Q: What does DFT-PBEsol give for Pt3NiSi4 (Cmc21) (-1% biaxial strain in the (001) plane)?
A: The V/N is 14 A^3/atom.

Task: estimate the MACE-MPA-0 (machine-learned potential) result for Zr₆TiTe₂ (P6̄2m).
Answer: compression modulus 107 GPa

Q: What does PET-MAD-S 1.6+D3(BJ) (machine-learned potential) give for InGaSe₂ (R3m) (remark: without LO-TO splitting)?
A: The highest-frequency Γ mode without LO–TO splitting is 268 cm^-1.

Task: estimate the optB88-vdW result for Sr₂HfRuO₆ (P4/mmm) (+1.5% (110) biaxial strain).
Answer: magnetization M 0.2 Bohr magnetons per atom

Q: What does DFT-PBE give for InGaPAs (Pmm2)?
A: The softest optical mode frequency at q = 0 (negative if unstable) is 67.73 cm^-1.

Task: estimate the DFT-PBEsol result for BaTiO₃ (barium titanate) (C222₁) (+1.6% (001) biaxial strain).
Answer: orientationally averaged effective hole mass (harmonic average) 1.766 m_0, E_strained − E_unstrained 5.267 meV per atom and mean biaxial stress (tension positive) 4.186 GPa

Task: estimate the DFT-PBEsol result for a sheet of WMoSe4.
Answer: formation energy per atom -0.5 eV/atom

Task: estimate the DFT-PBE result for Cd4SSeTe2 (Pm) (at 1.5 GPa).
Answer: average electron effective mass 0.06 m_0

Q: What does PBE+U give for Cu₂CoF₄ (P4₁22)?
A: The V/N is 14 A^3/atom.

Q: What does PBE0@PBE give for K₂MgHfO₄ (C2/m) (under uniaxial strain of +1% in the [001] direction)?
A: The computed min. direct gap is 6.461 eV.

Q: What does MACE-MPA-0 (machine-learned potential) give for Heusler Co₂MnGa (Fm3̄m)?
A: The compression modulus is 171 GPa.

Q: What does DFT-PBE give for 14H-silicon carbide (+1% (0001) biaxial strain)?
A: The E_strained − E_unstrained is 3.165 meV per atom and the mean biaxial stress (tension positive) is 5.538 GPa.

Task: estimate the PET-OMat-S (machine-learned potential) result for Mn₃CuZn₄ (Im3̄m).
Answer: formation energy per atom 0.0 eV/atom

Task: estimate the DFT-PBE result for AlVSi2S2 (P4mm).
Answer: D_calc 3.682 g cm⁻³, average nearest-neighbor distance 2.479 angstrom, a-axis lattice constant 3.410 angstrom, length of lattice vector c 7.687 angstrom and ⟨d⟩ from the Al site to its 9 NNs 2.698 angstrom

Task: estimate the DFT-PBEsol result for BaSrTi2O6 (Fm-3m).
Answer: V/N 12 A^3/atom

Task: estimate the vdW-DF-cx result for N-phase sodium niobate.
Answer: V/N 12 A^3/atom
In experiments on it, the volume is 11.93 Å³/atom (84 K, diffraction).

Task: estimate the DFT-PBEsol result for NiV₂O₆ (nickel metavanadate) (P1̄).
Answer: V/N 10 A^3/atom
As measured, NiV2O6 (P-1) has a volume of 10.88 Å³/atom (diffraction).

Q: What does rev-vdW-DF2 give for AlB₂N₃ (Cm) (at 6 GPa)?
A: The d_max from Al to its first coordination shell is 1.938 angstrom and the ΔV/V_0 is -3.589 %.

Task: estimate the GFN1-xTB (tight binding) result for SnSi₄C₅ (P3m1) (+0.5% (112̄0) biaxial strain).
Answer: softest optical mode frequency at q = 0 (negative if unstable) 88.76 cm^-1

Task: estimate the MACE-MPA-0 (machine-learned potential) result for MnCoPt (P3m1) (remark: doubtful).
Answer: V/N 13 A^3/atom

Task: estimate the PET-MAD-S 1.6+D3(BJ) (machine-learned potential) result for WMo₃S₃Se₅ (P3m1) (+1.5% (0001) biaxial strain).
Answer: E_strained − E_unstrained 6.090 meV per atom and mean biaxial stress (tension positive) 3.213 GPa

Task: estimate the DFT-PBE result for In5PSb4 (R3m) (+6.75% shear strain between [0001] and [1-100]).
Answer: average nearest-neighbor distance 2.774 angstrom, shortest P–X distance (X in the first shell) 2.592 angstrom and d_max from P to its first coordination shell 2.773 angstrom

Task: estimate the SevenNet-l3i5 (machine-learned potential) result for PbSiGe₂ (P3m1) (under uniaxial strain of -2.25% in the [112̄0] direction).
Answer: E_strained − E_unstrained 2.279 meV per atom and uniaxial stress (tension positive) -1.157 GPa

Task: estimate the HSE06@PBE result for MgZn₅Se₆ (P3m1).
Answer: computed min. direct gap 2.620 eV

Q: What does DFT-PBEsol give for Heusler MnNi₂Sn (Fm3̄m) (under uniaxial strain of +2% in the [110] direction, other dimensions fixed)?
A: The density of states within about 0.2 eV of the Fermi energy is 0.656 states/eV per atom, the Fermi velocity averaged over the Fermi surface is 4.416 10⁵ m/s, the spin polarization near E_F is -27.30 %, the maximum atom-resolved spin moment is 3.509 μ_B, the E_strained − E_unstrained is 3.771 meV per atom and the uniaxial stress (tension positive) is 4.695 GPa.

Task: estimate the RPBE result for CuGaSSe (Cc).
Answer: computed E_gap 0.6 eV
Measurements on CuGaSSe (I-42d) find an optical gap of 1.92 eV (temperature not clearly stated, probably 77 K, absorption).

Task: estimate the DFT-PBE result for KScHf₂O₆ (Amm2) (remark: doubtful).
Answer: average electron effective mass 2.11 m_0

Q: What does SevenNet-0 (machine-learned potential) give for La₂RuAlO₆ (I4/m) (+1% (001) biaxial strain)?
A: The E_strained − E_unstrained is 1.604 meV per atom and the mean biaxial stress (tension positive) is 1.999 GPa.

Task: estimate the LAK result for Mg3ZnO4 (Pm-3m).
Answer: V/N 10 A^3/atom

Q: What does DFT-HSE06 give for HfSe2 (Pa-3) (at 2 GPa)?
A: The computed min. direct gap is 0.728 eV.
As measured, HfSe2 (1T, P-3m1) at ambient pressure has a smallest direct gap of 2.02 eV (reflectivity).

Q: What does DFT (LDA) give for ZnCdO₂ (P4/mmm) (+3.6% (100) biaxial strain)?
A: The softest optical mode frequency at q = 0 (negative if unstable) is -150.2 cm^-1.

Task: estimate the DFT-PBE result for FeCo2Ni (P4/mmm).
Answer: spin polarization near E_F -67.49 %, maximum atom-resolved spin moment 2.669 μ_B, direction-averaged ω_p 6.269 eV, basal-plane Drude plasma energy ħω_p 6.201 eV, Drude plasma frequency for light polarized along c 6.404 eV and direction-averaged resistivity scaling figure of merit (ρ_0λ) 6.755 10⁻¹⁶ Ω m²